First-principles data

CdFr4P2 (space group P63/mmc, No. 194) by hybrid DFT (HSE06) => calculated VBM–CBM gap 0.73 eV
TlPdLi2 (space group F-43m, No. 216) by DFT (r2SCAN) => total magnetic moment per atom 0.00 Bohr magnetons per atom
InHI2 (space group Immm, No. 71) by r2SCAN, of the electrons alone, at long wavelengths => n 2.289, Δn 0.265
Ga2B2O6 (space group P1, No. 1) by DFT (r2SCAN) => total magnetic moment per atom 0.00 Bohr magnetons per atom
LiSr4B3N6 (space group Im-3m) by DFT (r2SCAN) => ΔE_f -1.28 eV per atom
RhLiNa2H6 (space group P-3m1, No. 164) by r2SCAN+rVV10 => maximum Brillouin figure of merit n⁷p²/(ρv) 270 10⁻⁹ m² s/kg, pressure derivative of the average refractive index (dn/dP) 24.58 10⁻³ per GPa, stress-optical constant C_max 22.44 per TPa, largest longitudinal-mode acousto-optic figure of merit 11.73 10⁻¹⁵ s³/kg
In3Mg (space group I4/mmm, No. 139) by DFT (r2SCAN) => ΔE_f -0.07 eV per atom
AlHg3OF7 (space group P3m1, No. 156) by r2SCAN+D4 => volume 15.1 Å³ per atom
chalcopyrite InAgTe2 by r2SCAN+rVV10, averaged at 300 K => mean hole effective mass m_h* 0.47 m₀
SnHfS3 (space group R-3, No. 148) by r2SCAN+rVV10 => electron effective mass for density of states calculations 2.28 m₀, smallest principal value of the conduction-band effective mass tensor 0.45 m₀, effective electron mass m_n* in the direction of largest mass 0.74 m₀, energy separation to the next conduction band at the CBM 0.54 eV, hole density-of-states effective mass 0.50 m₀, m_h* along the lightest direction 0.48 m₀
ThNCl (space group P4/nmm, No. 129) by hybrid DFT (HSE06) => calculated VBM–CBM gap 3.70 eV [experiment: band gap = 3.79 eV (UV-vis diffuse reflectance)]
TiIrP (space group F-43m) by r2SCAN+rVV10 => energy above the convex hull of competing phases 99 meV atom⁻¹
Nb6GeSb (space group Pm-3) by DFT (r2SCAN) => density 8.79 g/cc, energy above the convex hull of competing phases 40 meV atom⁻¹, crystal binding energy relative to isolated atoms 5.96 eV per atom, DOS at E_F 1.23 per eV per atom
CaRbN (space group P4/nmm, No. 129) by r2SCAN+rVV10 => ΔE_f -0.38 eV per atom
Ir4Mn2P (space group I4/mmm, No. 139) by DFT (r2SCAN) => spin polarization of the current (negative for minority spin) 0.0 %, minimum plasma frequency over all directions 2.30 eV, intraband plasma frequency maximised over crystal directions 4.47 eV, ρ_0λ 13.8 10⁻¹⁶ Ω m², ρλ figure of merit along the optimum axis 11.0 10⁻¹⁶ Ω m², worst-axis ρλ product 28.9 10⁻¹⁶ Ω m²
AuBaGe (space group Imm2, No. 44) by phonons alone in PBEsol, at 300 K => electronic mean free path ℓ at T = 300 K 10.7 nm